{"formula": "willemite-II Si3N4", "sg": "I-43d", "case": "neutral N vacancy, 28-atom cell", "observed": "undoped Si3N4 (amorphous): band gap 5.0 eV (approximate value)", "xc": "B3LYP", "calculated widest gap near the Fermi level [eV]": 2.334, "calculated gap between filled and empty levels [eV]": 0.000, "net spin moment of the cell [μB]": 1, "largest spin moment on one atom [μB]": 0.101}
{"formula": "ordered Ga0.5Al0.5N", "sg": "C222, orthorhombic", "case": "point defect Pb(Al), in-plane biaxial strain of -0.5%, (110) orientation (pseudocubic {100}), 1-in-8 substitution", "xc": "DFT-PBE", "calculated widest gap near the Fermi level [eV]": 1.501, "calculated gap between filled and empty levels [eV]": 0.000}
{"formula": "GeC3O8", "sg": "C2, monoclinic", "xc": "r2SCANh", "calculated widest gap near the Fermi level [eV]": 6.014, "calculated gap between filled and empty levels [eV]": 6.014}
{"formula": "ScTaO4", "sg": "Pc", "xc": "DFT-PBE", "calculated widest gap near the Fermi level [eV]": 3.116, "calculated gap between filled and empty levels [eV]": 3.116}
{"formula": "ordered Mg0.5Hg0.5S", "sg": "R3m, rhombohedral", "xc": "DFT (LDA)", "calculated widest gap near the Fermi level [eV]": 0.680, "calculated gap between filled and empty levels [eV]": 0.680}
{"formula": "α-molybdenum(III) chloride", "sg": "C2/m, monoclinic", "xc": "HSE06@PBE", "calculated widest gap near the Fermi level [eV]": 2.773, "calculated gap between filled and empty levels [eV]": 2.773, "largest spin moment on one atom [μB]": 1.539}
{"formula": "rock salt strontium monosulfide", "sg": "Fm-3m, cubic", "case": "point defect Se(S), 1 of 27 replaced", "observed": "undoped SrS (Fm-3m): band gap 4.1 eV (298 K)", "xc": "AM05", "calculated widest gap near the Fermi level [eV]": 2.413, "calculated gap between filled and empty levels [eV]": 2.413}
{"formula": "Li6SbBi", "sg": "R-3m", "case": "Te substituting for Bi, under -0.5% of biaxial strain in the (0001) plane ({111} on the underlying cubic axes), 1 in 4", "xc": "r2SCAN+rVV10", "remark": "doubtful: the moment doesn't fit the electron count, so bands are partly filled on this k-mesh", "calculated widest gap near the Fermi level [eV]": 0.759, "calculated gap between filled and empty levels [eV]": 0.000}
{"formula": "ThPtSn", "sg": "F-43m, cubic", "xc": "r2SCAN+D3(BJ)-ATM", "calculated widest gap near the Fermi level [eV]": 0.877, "calculated gap between filled and empty levels [eV]": 0.877}
{"formula": "GaAl2N3", "sg": "P63mc, hexagonal", "case": "point defect Sn(Ga), 1 of 8 replaced", "observed": "GaAl2N3 (alloy, P63mc): band gap 4.87 eV (film, optical transmittance and reflectance)", "xc": "DFT (LDA)", "calculated widest gap near the Fermi level [eV]": 2.480, "calculated gap between filled and empty levels [eV]": 0.000}
{"formula": "Mg2SSe", "sg": "P-4m2", "case": "neutral S interstitial, 32-atom cell", "xc": "r2SCANh+D4", "calculated widest gap near the Fermi level [eV]": 3.685, "calculated gap between filled and empty levels [eV]": 3.685}
{"formula": "ordered Ge0.25Si0.75", "sg": "P2/m, monoclinic", "xc": "mBJ", "calculated widest gap near the Fermi level [eV]": 1.137, "calculated gap between filled and empty levels [eV]": 1.137}